First-principles data

Compound & Space group & Case & Functional & Remark & Result & observed \\
\hline
AlCoB & P4/nmm, No. 129 & - & HSE06 hybrid DFT & - & calculated band gap 0.00 eV & - \\
Ti3Cu4 & I4/mmm, No. 139 & uniaxially strained by +1% along [001] & EAM (force field) & doubtful: it relaxed to a cell whose proportions differ from the given one's by over 8% & volume 14.5 Å³/atom & unstrained Ti3Cu4 (I4/mmm): volume 13.86 Å³/atom (diffraction) \\
Cd3Mg2Se5 & R3m & +3.6% shear strain between [1-100] and [11-20] & HSE06 hybrid DFT & - & mean distance to the nearest neighbour 2.611 Å; shortest distance from Mg to its first shell of neighbours 2.576 Å; longest distance from Mg to its first shell of neighbours 2.617 Å & - \\
Cd3Hg3Se2Te4 & Cm, No. 8 & uniaxially strained by +2.4% along [010] & CAM-B3LYP & - & calculated band gap 2.94 eV & - \\
PbB2HfS6 & R-3, No. 148 & - & MS-B86bl & - & electron effective mass 0.45 m_e & - \\
YAgSeS & Cm & - & DFT (PBEsol) & - & volume 23.5 Å³/atom & - \\
Li2HgSiS3Se & Cm & - & SevenNet-0 (machine-learned potential) & - & shear modulus (Hill average) 14.12 GPa; Young's modulus (Hill average) 36.76 GPa; Poisson's ratio (Hill average) 0.302; longitudinal speed of sound in a polycrystal 3.563 km/s; transverse speed of sound in a polycrystal 1.899 km/s; elastic Debye temperature 224.9 K & - \\
HfTi3Ir4 & Imm2, No. 44 & - & PET-OMat-S (machine-learned potential) & - & shear modulus (Hill average) 60.27 GPa; Young's modulus (Hill average) 164.7 GPa; highest zone-centre vibration of the computed cell 265.5 cm⁻¹; energy of mixing from TiIr and HfIr in the Cmmm structure 24.35 meV/atom; Poisson's ratio (Hill average) 0.366; longitudinal speed of sound in a polycrystal 4.457 km/s & - \\
matlockite-type BaFCl & - & sheared by +3.6% between the [001] and [110] axes & DFT (PBEsol) & - & lowest optical phonon at the zone centre (negative if imaginary) 80.18 cm⁻¹; mean electronic relative permittivity 3.069; long-wavelength refractive index (mean over directions) 1.752 & unstrained BaFCl (tetragonal, P4/nmm): refractive index 1.64 (at 589 nm) \\
Zn2SnSiAs4 & I-42m, No. 121 & at p = 0.5 GPa & r2SCAN meta-GGA & - & lowest optical phonon at the zone centre (negative if imaginary) 70.88 cm⁻¹ & - \\
RbMg4Sb3 & P4/mmm, No. 123 & - & DFT (PBEsol) & - & hole mass (harmonic mean over directions) 0.522 m_e; shear modulus (Hill average) 12.45 GPa; Young's modulus (Hill average) 31.65 GPa; elastic constant C11 61.29 GPa; elastic constant C12 9.68 GPa & - \\
YCoAl5 & P4/mmm, No. 123 & uniaxially strained by +3% along [100] & r2SCAN meta-GGA & - & lowest optical phonon at the zone centre (negative if imaginary) 150.2 cm⁻¹ & - \\
Hf3SSe5 & P31m, No. 157 & - & MS1 & - & calculated band gap 0.79 eV & - \\
FrCs4HBr4 & I4/m & - & DFT (PBEsol) & - & elastic constant C44 3.19 GPa; highest zone-centre vibration of the computed cell 399.5 cm⁻¹; Poisson's ratio (Hill average) 0.278; longitudinal speed of sound in a polycrystal 2.148 km/s; transverse speed of sound in a polycrystal 1.192 km/s; elastic Debye temperature 111.5 K & - \\
RbK3Zn2As2H2 & Pm & -3.6% uniaxial strain along [001], other dimensions held & SevenNet-l3i5+D3(BJ) (machine-learned potential) & - & energy relative to the unstrained cell 1.395 meV/atom; uniaxial stress, positive in tension -0.549 GPa & - \\
Mg2InNbO6 & R3, No. 146 & - & DFT (PBEsol) & - & hole mass (harmonic mean over directions) 1.827 m_e & - \\